First-principles data

Stillinger-Weber (force field) predicts that Hg6TeSSe4 (Cm) has a G_VRH of 18.67 GPa, a Young's modulus (Voigt–Reuss–Hill average) of 50.05 GPa, a maximum phonon frequency at Γ (simulation cell) of 327.2 cm^-1, an E_mix (ref. Hg3SSe2 and Hg3TeSe2, both Cmc21) of 4.193 meV per atom, a Hill-averaged Poisson ratio of 0.341 and an aggregate compressional wave velocity VP of 3.074 km s⁻¹.

DFT (LDA) predicts that the (110) surface of FeMn2As (F-43m) (10.0 Å slab) (remark: doubtful) has a net magnetization of 0.54 Bohr magnetons per atom.

When undoped CuSiO3 (dehydrated dioptase, R-3) is measured, the band gap is 3.52 eV (powder, 300 K, UV-VIS reflectance). optPBE-vdW gives P substituting for O (2-fold site) in CuSiO3 (Pmma) (1 in 18) (remark: not the ground state; doubtful: the moment doesn't fit the electron count, so bands are partly filled on this k-mesh) a calculated widest band gap in the vicinity of the Fermi level of 2.303 eV and a calculated highest occupied to lowest unoccupied eigenvalue gap of 0.000 eV.

DFT (r2SCAN) predicts that Zn(Ni) in NiTiGe (P-62m) (11.1% Zn doping) (remark: doubtful: the average over energy may be far from the value at the Fermi level itself, and can even change the other way) has an electronic DOS in a window of about ±0.4 eV centered on the Fermi energy of 0.622 states/eV per atom.

hybrid DFT (HSE06) predicts that the (0001) surface of RuV2 (P-3m1) (13.3 Å slab) has an electronic DOS in a window of about ±0.2 eV centered on the Fermi energy of 0.522 states/eV per atom.

hybrid DFT (HSE06) predicts that the (001) surface of CaCs2F4 (I4/mmm) (22.1 Å slab) has an ionisation energy of 7.31 eV.

EAM (force field) predicts that Al4Ni (I4/mmm) has a volume per atom of 14.3 Å^3/atom.

hybrid DFT (HSE06) predicts that a neutral O vacancy in Ru2BiO6 (P-31m) (27-atom cell, from the pure elements) (remark: doubtful: it includes the strain energy of another functional's geometry) has a formation enthalpy of 1.52 eV.

GFN1-xTB (tight binding) gives Zr2S (Cmcm) an electronic DOS in a window of about ±0.4 eV centered on the Fermi energy of 2.902 states/eV per atom.

DFT (LDA) predicts that Ga substituting for Si (site 1 of 2) in Ge3Si2C (P3m1) (1 in 18) has an electronic DOS in a window of about ±0.4 eV centered on the Fermi energy of 0.102 states/eV per atom.

hybrid DFT (HSE06) predicts that Mg3Sr2BaO6 (C2) has a calculated band gap of 4.63 eV.

DFT (PBEsol) predicts that a neutral C-on-Si antisite (next to 4 Si) in Sn3Si4C3 (Cm) (30-atom cell) has an electronic DOS in a window of about ±0.4 eV centered on the Fermi energy of 0.262 states/eV per atom.

HISS predicts that the (101) surface of Zr2La2O5Te2 (I4/mmm) (4.1 Å slab) has a calculated minimum direct band gap of 1.629 eV.

MACE-MPA-0 (machine-learned potential) gives Zn2Pb3S5 (C2/m) (remark: without LO-TO splitting) a maximum zone-center phonon frequency (no LO-TO splitting) of 314 cm^-1.

DFT (r2SCAN) gives a neutral Pd vacancy (site 1 of 5) in ZrPd14Sn (P4/mmm) (32-atom cell) a mean radial shift ⟨Δr⟩ of the defect's first neighbours (negative if inward) of -0.029 angstrom and a greatest distance moved by any host atom of 0.038 angstrom.

DFT (PBEsol) predicts that the (001) surface of Sn3AsTe2 (C2/m) (19.7 Å slab) has a surface formation energy of 0.28 J/m^2.

hybrid DFT (HSE06) predicts that Sr2BN2F (Pnma) has a calculated widest band gap in the vicinity of the Fermi level of 3.764 eV and a calculated highest occupied to lowest unoccupied eigenvalue gap of 3.764 eV.

r²SCAN+D3(BJ)-ATM gives ZnInAl10 (C2/m) a volume per atom of 16.4 Å^3/atom.

OFR2 gives Zr(Ti) (site 1 of 2) in MoTi4C5 (R-3m) (25% Zr doping) an electronic DOS in a window of about ±0.4 eV centered on the Fermi energy of 0.275 states/eV per atom.

hybrid DFT (HSE06) gives Zr(Cu) in chalcopyrite copper indium ditelluride (sublattice concentration 1/8) (remark: doubtful: it includes the strain energy of another functional's geometry) a substitution energy E_sub of 1.50 eV.

DFT (PBEsol) predicts that the (110) surface of GaScMg (F-43m) (6.8 Å slab) has a surface formation energy of 1.16 J/m^2.

vdW-DF-cx gives Ag2BaF12 (P-4m2) (remark: doubtful) a directionally averaged hole effective mass (harmonic mean) of 2.131 m_e.

SevenNet-0 (machine-learned potential) predicts that the (010) surface of Ti2W (P21/m) (8.9 Å film) has a surface formation energy of 2.32 J/m^2.

DFT (PBEsol) gives Hg4MgSe3STe (C2221) a volume per atom of 28.6 Å^3/atom.

optPBE-vdW predicts that the (100) surface of Pd8AgZn2 (C2/m) (6.5 Å film) has a work function φ of 4.95 eV.

v2-sregTM gives the (001) surface of La2Sb (P4/nmm) (9.0 Å slab) an electronic DOS in a window of about ±0.2 eV centered on the Fermi energy of 1.563 states/eV per atom.

r²SCAN+D3(BJ)-ATM gives a neutral Se vacancy in Cd3Zn3S4Se2 (P-4m2) (24-atom cell, from the pure elements) a formation enthalpy of 3.06 eV.

Measurements on Co2V2O7 (P21/c) find a volume of 11.71 Å³/atom (diffraction). DFT (PBEsol) gives Co2V2O7 (cobalt(II) pyrovanadate) (C2/m) a volume per atom of 11.4 Å^3/atom.

DFT (r2SCAN) predicts that the (001) surface of Mo2Ta5 (C2/m) (14.3 Å slab) has a surface formation energy of 3.11 J/m^2.

DFT (r2SCAN) gives AlRbSe2 (C2/c) a formation enthalpy of -1.36 eV per atom.

DFT (r2SCAN) predicts that the (100) surface of AlTi8Sb2 (C2/m) (13.3 Å slab) has an electronic DOS in a window of about ±0.2 eV centered on the Fermi energy of 1.166 states/eV per atom.

DFT (PBEsol) gives Ni2RhSc3 (P4/mmm) an electronic DOS in a window of about ±0.2 eV centered on the Fermi energy of 0.529 states/eV per atom, a G_VRH of 52.73 GPa, a Young's modulus (Voigt–Reuss–Hill average) of 139.3 GPa, a c11 of 198.3 GPa, a c12 of 94.44 GPa and a c13 of 96.84 GPa.